SrMgPO4F (C2/c) / r²SCAN / ΔHf -3.2 eV atom⁻¹
Na2TaNbO6 (sodium tantalum niobium oxide) (Imm2) / SOGGA (remark: doubtful) / mh* (harmonic average over directions) 1.623 m0
Ti2ZnSi (titanium zinc silicide) (P4/mmm) / r²SCAN / ρ 5.348 g cm⁻³ / mean nearest-neighbor separation 2.673 Å / lattice parameter along the a axis 2.727 Å / unit cell dimension c 7.901 Å / mean distance between the silicon site and the 12 closest atoms 2.679 Å
RbCdIrBr4Cl2 (C2), +3.6% equibiaxial strain in (100), other strain components zero / r²SCAN / static dielectric constant 6
Rh-Pt-Sn compound RhPt2Sn (P4/mmm), +2.4% [110] uniaxial strain, lateral dimensions fixed / rev-vdW-DF2 / density of states within about 0.2 eV of the Fermi energy 0.649 states/eV per atom / average Fermi velocity 2.847 10⁵ m/s
AuAg (Pmmn) / AM05 / ΔHf 0.0 eV atom⁻¹; vs experiment: Ag0.5Au0.5 (alloy, Fm-3m): formation enthalpy -0.95 kcal/mol (solid solution)
LiSrAs (lithium strontium arsenide) (P4/nmm) / DD-r²SCANH / computed minimum vertical band gap 1.652 eV
MgCdMo2N4 (magnesium cadmium molybdenum nitride) (P-3m1) / r²SCAN / average volume per atom 11 Å³ per atom
LaRhBiO6 (lanthanum rhodium bismuth oxide) (P312) / r²SCAN / frequency of the lowest Γ-point optical mode (negative values denote imaginary frequencies) 101.6 1/cm
InGaSTe2 (Cc) / PET-OMat-S (machine-learned potential) / polycrystalline shear wave velocity 1.620 km s⁻¹ / θD from elastic constants 166.1 K
ZnGa2SiAs3P (Cm) / HSE06 / average volume per atom 22 Å³ per atom
Ca2La4Pb2ON (I4/mmm), lattice parameters set to Ca2La4Sn2ON values / PBEsol (remark: without LO-TO splitting) / maximum zone-center phonon frequency (no LO-TO splitting) 356 1/cm
B2PAs (P-4m2), at 8 GPa / PET-OMat-S (machine-learned potential) / average volume per atom 12 Å³ per atom
Li2PtO3 (lithium platinum oxide) (C2/m), at 5 GPa / HSEsol / computed minimum vertical band gap 3.794 eV; vs experiment: Li2PtO3 (C2/m) at ambient pressure: band gap 2.3 eV (UV-visible reflectance)
SiO2 (P6322) / PBEsol / one-third of the trace of the high-frequency dielectric tensor 2.177 / direction-averaged n(0) 1.476 / refractive index difference ne − no 0.005 / frequency of the lowest Γ-point optical mode (negative values denote imaginary frequencies) -25.13 1/cm; vs experiment: SiO2 (phase not stated): electronic permittivity 2.3 (square of refractive index); SiO2 (quartz): refractive index 1.544 (white light); SiO2 (quartz, P3121): size of the birefringence 0.009 (amethyst quartz)
ZrHfCN (I-4m2) / r²SCAN / intrinsic resistivity at 300 K 13 micro-ohm cm
TaSn3S5Te3 (Pm) / r²SCAN+rVV10 / computed energy band gap 0.0 eV
CdZn3W4O16 (P2), +2% biaxial strain in the (100) plane / PBEsol / static dielectric constant 22
CuAu-ordered CuAlSe2 (P-4m2), +1.6% uniaxial strain along [110] / sX-LDA / frequency of the lowest Γ-point optical mode (negative values denote imaginary frequencies) 77.09 1/cm
Zn3Hg2Te5 (zinc mercury telluride) (R3m), lattice parameters set to Cd3Hg2Te5 values / PBEsol / frequency of the lowest Γ-point optical mode (negative values denote imaginary frequencies) 20.70 1/cm
Sr-Mg-In compound SrMgIn2 (Fm-3m) / SOGGA11 / frequency of the lowest Γ-point optical mode (negative values denote imaginary frequencies) 59.84 1/cm
La-Cu-In compound LaCu4In (F-43m), -1% equibiaxial strain in (001) / r²SCAN+D3(BJ) / E(ε) − E(0) 1.505 meV per atom / average in-plane stress (σxx + σyy)/2 (tensile > 0) -1.507 GPa
Li-Zr-Rh-Sn compound LiZrRhSn (F-43m), -2.25% equibiaxial strain in (001), other strain components zero / PBEsol / E(ε) − E(0) 17.42 meV per atom / average in-plane stress (σxx + σyy)/2 (tensile > 0) -7.809 GPa
Ti-Au compound TiAu5 (Cmmm) / PBEsol / frequency of the lowest Γ-point optical mode (negative values denote imaginary frequencies) 58.79 1/cm